We ran SCAN on ScAgSn (F-43m) and found that its volume is 22 Å³/atom. Measurements on ScAgSn (P-62m) find a volume of 20.94 Å³/atom (293 K, diffraction).
We ran hybrid DFT (HSE06) on copper aluminum sulfide (P41212) and found that its volume is 20 Å³/atom. Experimentally, CuAlS2 (I-42d) has a volume of 18.38 Å³/atom (diffraction).
We ran vdW-DF-cx on 3R-molybdenum sulfide selenide (R3m) and found that its volume is 19 Å³/atom.
When CsZnBiAs (I4/mmm) is calculated with r2SCAN+rVV10, the volume is 32 Å³/atom.
We ran DFT-PBEsol on Ti4Ta11 (C2/m) and found that its volume is 17 Å³/atom.
We ran DFT (r2SCAN) on Si13As9 (P2/m) and found that its volume is 26 Å³/atom.
When Li2TiMoO6 (R3) is calculated with r2SCANh, the volume is 10 Å³/atom.
When Cs2ScP2O6ClF2 (P-3m1) is calculated with DFT (r2SCAN), the volume is 19 Å³/atom.
When RbTaS2 (P63/mmc) is calculated with DFT (r2SCAN), the volume is 21 Å³/atom.
When CuHg2AlSe4 (I-42m) is calculated with hybrid DFT (HSE06), the volume is 25 Å³/atom.
We ran DFT (r2SCAN) on AlSiC2 (P-4m2) and found that its volume is 11 Å³/atom.
We ran r2SCAN+rVV10 on Te8S (C2) and found that its volume is 33 Å³/atom.
When MgTiWO6 (R3) is calculated with DFT (r2SCAN), the volume is 11 Å³/atom.
When Sr2La3B24H4 (I4/mmm) is calculated with DFT (r2SCAN), the volume is 10 Å³/atom.
When CuHgZn (Imma) is calculated with r2SCAN+rVV10, the volume is 15 Å³/atom.
When O3-NaScO2 (R-3m) is calculated with DFT (r2SCAN), the volume is 12 Å³/atom. As measured, it has a volume of 11.77 Å³/atom (diffraction).
When CsInSb4 (Pnma) is calculated with DFT (r2SCAN), the volume is 39 Å³/atom.
When BaOsIrB2 (Fdd2) is calculated with DFT (r2SCAN), the volume is 16 Å³/atom.
When MgZr4N6 (P-1) is calculated with DFT (r2SCAN), the volume is 13 Å³/atom.
We ran r2SCAN+rVV10 on Cs3Rb5(SH)4I4 (R3m) and found that its volume is 37 Å³/atom.
When Fe2RuBe2Si3 (P4/mmm) is calculated with DFT (r2SCAN), the volume is 10 Å³/atom.
We ran DFT (r2SCAN) on Li2MgGa (F-43m) and found that its volume is 17 Å³/atom.
When CuTeBrCl4 (C2) is calculated with r2SCAN+U+rVV10, the volume is 26 Å³/atom.
We ran DFT (r2SCAN) on YZrNbB6 (R3m) and found that its volume is 10 Å³/atom.